Simulation summary

According to PBEsol, BiIn2S (R-3m) (remark: without LO-TO splitting) has a highest zone-center phonon frequency of 129 cm⁻¹.

At the PBEsol level, O4Pb2V (I4/mmm) (remark: without LO-TO splitting) shows a highest zone-center phonon frequency of 525 cm⁻¹.

At the PBEsol level, NiAs-type magnesium telluride (P6_3/mmc) (+3% biaxial strain in the (11-20) plane, other dimensions held) (remark: without LO-TO splitting) shows a highest zone-center phonon frequency of 285 cm⁻¹.

According to r2SCAN, Cu2LaLuO2Te2 (P4mm) (remark: without LO-TO splitting) has a highest zone-center phonon frequency of 454 cm⁻¹.

According to HSE06, Ba2InNa (Fm-3m) (remark: without LO-TO splitting) has a highest zone-center phonon frequency of 122 cm⁻¹.

According to r2SCAN, GeLa4Ru4Si3 (I4mm) (remark: without LO-TO splitting) has a highest zone-center phonon frequency of 353 cm⁻¹.

According to r2SCAN, CuNTi2Zr (P4/mmm) (remark: without LO-TO splitting) has a highest zone-center phonon frequency of 674 cm⁻¹.

At the r2SCAN+D3(BJ) level, 4H-SnS2 (P63mc) (at 2 GPa) (remark: without LO-TO splitting) shows a highest zone-center phonon frequency of 372 cm⁻¹. In experiments on SnS2 (P-3m1) at ambient pressure, the highest zone-centre phonon is 339 cm⁻¹ (single crystal, room-temperature far-infrared reflectivity).

According to r2SCAN, Ga2V2Y (I4/mmm) (remark: without LO-TO splitting) has a highest zone-center phonon frequency of 276 cm⁻¹.

At the r2SCAN level, eta-AuSn4 (Ccce) (+0.8% biaxial strain in the (001) plane) (remark: without LO-TO splitting) shows a highest zone-center phonon frequency of 133 cm⁻¹.

According to PBEsol, Cu2LaSi (R-3m) (remark: without LO-TO splitting) has a highest zone-center phonon frequency of 337 cm⁻¹.

At the HISS level, GeSiTi2Zr2 (P4mm) (remark: without LO-TO splitting) shows a highest zone-center phonon frequency of 358 cm⁻¹.

At the PET-OMat-S (machine-learned potential) level, Lu2Ni2Te (P-6m2) (remark: without LO-TO splitting) shows a highest zone-center phonon frequency of 265 cm⁻¹.

At the r2SCAN level, Au2In2SbSn (R3m) (remark: without LO-TO splitting) shows a highest zone-center phonon frequency of 130 cm⁻¹.

According to r2SCAN, NiPdIn4 (P4/mmm) (remark: without LO-TO splitting) has a highest zone-center phonon frequency of 183 cm⁻¹.

According to r2SCAN, Hg2MgSe5Zn2 (I-4m2) (remark: without LO-TO splitting) has a highest zone-center phonon frequency of 315 cm⁻¹.